First-principles data

Within rigid-ion Morse (force field), Fe2O3 in R-3c is found to have a volume of 9.5 A^3/atom. In experiments on Fe2O3 (R-3c), the volume is 10.09 Å³/atom (diffraction).
Within PET-OMAD-S (machine-learned potential), indium(III) fluoride in R-3c is found to have a volume of 15.3 A^3/atom. As measured, it has a volume of 15.19 Å³/atom (diffraction).
Within r²SCAN, Cs2CdSnBr2Cl4 in I4/mmm is found to have a volume of 33.4 A^3/atom.
Within MACE-MPA-0 (machine-learned potential), MgGeSi2O6 in R3 (remark: doubtful: it relaxed to a cell whose proportions differ from the given one's by over 8%) is found to have a volume of 12.0 A^3/atom.
Within PET-MAD-S 1.6 (machine-learned potential), Ca4PdO6 in R-3c is found to have a volume of 12.6 A^3/atom.
Cu2NiSnS4 in I-4 was studied in GGA-PBEsol, where its volume equals 18.4 A^3/atom.
Within GGA-PBE, NiAgAl2 in R3m is found to have a volume of 15.1 A^3/atom.
Within GGA-PBEsol, KCuTiN2 in P-4m2 (+1% biaxial strain in the (001) plane) is found to have a volume of 15.8 A^3/atom.
Within PET-OMat-S (machine-learned potential), RbBiO3 in Pm-3m (-0.8% uniaxial strain along [110]) is found to have a volume of 16.3 A^3/atom.
Within GGA-PBE, cubic lanthanum dihydride (-0.75% uniaxial strain along [001]) is found to have a volume of 15.1 A^3/atom. In the lab, unstrained LaH2 (Fm-3m) shows a volume of 15.17 Å³/atom (diffraction).
CrNi3 in R-3m was studied in GGA-PBE, where its volume equals 11.0 A^3/atom.
PbHgSSe in R3m (at 2 GPa) was studied in DFT-LDA, where its volume equals 22.7 A^3/atom.
Cd2STe in P3m1 (+3% biaxial strain in the (0001) plane) was studied in Stillinger-Weber (force field), where its volume equals 30.3 A^3/atom.
In3GaSe3S in P3m1 was studied in DFT-LDA, where its volume equals 26.5 A^3/atom.
Within SevenNet-l3i5 (machine-learned potential), Al3As2Sb in P3m1 is found to have a volume of 25.9 A^3/atom.
Within PBEsol+D3(BJ), Al2AsSb in R3m is found to have a volume of 25.2 A^3/atom.
CdHg3Zn2S6 in P3m1 was studied in GGA-PBEsol, where its volume equals 23.2 A^3/atom.
Within GGA-PBE, In2GaAlN4 in Cm (-1% biaxial strain in the (001) plane) is found to have a volume of 13.3 A^3/atom.
quartz-type gallium orthoarsenate (-2.4% uniaxial strain along [11-20]) was studied in SevenNet-0 (machine-learned potential), where its volume equals 14.4 A^3/atom. Experiment gives unstrained GaAsO4 (P3121) a volume of 13.63 Å³/atom (293 K, diffraction).
CdSn5S6 in Cmm2 was studied in DFT-LDA, where its volume equals 23.2 A^3/atom.
Within PET-OMAD-S+D3(BJ) (machine-learned potential), Sb2As2Se3Te3 in Pm (-2.4% uniaxial strain along [100]) is found to have a volume of 25.5 A^3/atom.
Within WC, GaAlO3 in R3c is found to have a volume of 9.3 A^3/atom.
Within PBE+D3(BJ), SnPtS2Se2 in Pm is found to have a volume of 21.3 A^3/atom.
In4Al2P3Sb2As in Cm was studied in GGA-PBEsol, where its volume equals 26.7 A^3/atom.
Within GGA-PBEsol, YAg2ScH8 in I-4 is found to have a volume of 9.8 A^3/atom.
Within PET-OMat-S (machine-learned potential), 2H-elemental silver (-1.5% biaxial strain in the (0001) plane) is found to have a volume of 17.6 A^3/atom. As measured, unstrained Ag (P63/mmc) has a volume of 17.81 Å³/atom (diffraction).
Ba-122 (Ba-122) (+1.6% uniaxial strain along [001]) was studied in GGA-PBEsol, where its volume equals 18.9 A^3/atom. Experiment gives unstrained BaFe2As2 (I4/mmm) a volume of 20.43 Å³/atom (293 K, diffraction).
ScIn2GaO6 in P-6m2 was studied in GGA-PBE, where its volume equals 12.6 A^3/atom.
LuYSc2O6 in R32 was studied in r²SCAN, where its volume equals 12.4 A^3/atom.
FeCoNi2 in Pmm2 (+1.2% biaxial strain in the (100) plane) was studied in MEAM (force field), where its volume equals 11.4 A^3/atom.
GeSi2N4 in Imma (-2.4% biaxial strain in the (001) plane) was studied in MACE-MPA-0 (machine-learned potential), where its volume equals 8.7 A^3/atom.
Within MACE-MPA-0 (machine-learned potential), RhCo2 in P-3m1 is found to have a volume of 12.4 A^3/atom.